DFT results

At the DFT-PBEsol level, TaWRhNi5 (Amm2, orthorhombic) shows a formation energy per atom of -0.27 eV/atom.
At the mTASK level, C2H6Cd (P21/c, monoclinic) (under 0.5 GPa pressure) shows a calculated minimum direct band gap of 5.974 eV.
At the DFT (LDA) level, YCoAlGa (Cmc21) (remark: doubtful: it includes the strain energy of another functional's geometry) shows a formation energy per atom of -0.60 eV/atom.
According to DFT-r2SCAN, Cr4MgGa (P4/nmm, tetragonal) (remark: not the ground state; doubtful: the cells may be in different spin or electronic states, so their differences needn't come from the stated change) has a volume per atom of 13.9 A^3/atom.
At the TASK level, MgGa2SnO6 (P-3m1, trigonal) shows an electron effective mass m* of 0.45 m0.
According to DFT-PBEsol, HfRhIn5 (P4/mmm, tetragonal) has a single-crystal elastic constant C33 of 149.4 GPa, a single-crystal elastic constant C44 of 34.28 GPa, a Hill-averaged Poisson ratio of 0.334, a longitudinal acoustic velocity (polycrystalline average) of 3.869 km s⁻¹, a polycrystalline transverse sound velocity of 1.933 km s⁻¹ and a θD^el of 232.7 K.
At the DFT-r2SCAN level, NaLa2TlTe4 (P2/m) shows a harmonic average of the effective mass of holes over crystal directions of 0.333 m0.
At the rev-vdW-DF2 level, AuS (P21/c, monoclinic) shows an arithmetic mean of the Voigt and Reuss shear moduli of 19.10 GPa, a VRH Young's modulus of 50.95 GPa, a Hill-averaged Poisson ratio of 0.334, a longitudinal acoustic velocity (polycrystalline average) of 2.867 km s⁻¹ and a polycrystalline transverse sound velocity of 1.432 km s⁻¹.
At the rSCAN level, SrHfS3 (Cmcm, orthorhombic) (remark: doubtful: it includes the strain energy of another functional's geometry) shows a formation energy per atom of -2.07 eV/atom.
At the DFT-r2SCAN level, CsCdTlP2 (C2/m, monoclinic) (same cell size and shape as CsCdInP2) (remark: doubtful) shows an electron effective mass m* of 0.18 m0.
According to HSE06@PBE, a sheet of InSbSnTe4 (remark: doubtful) has an IP of 4.75 eV.
According to DFT-r2SCAN, SmSF (P4/nmm, tetragonal) (under 4 GPa pressure) has a calculated energy band gap of 0.00 eV. Experimentally, SmSF (P4/nmm) at ambient pressure has a band gap of 2.53 eV (optical absorption edge).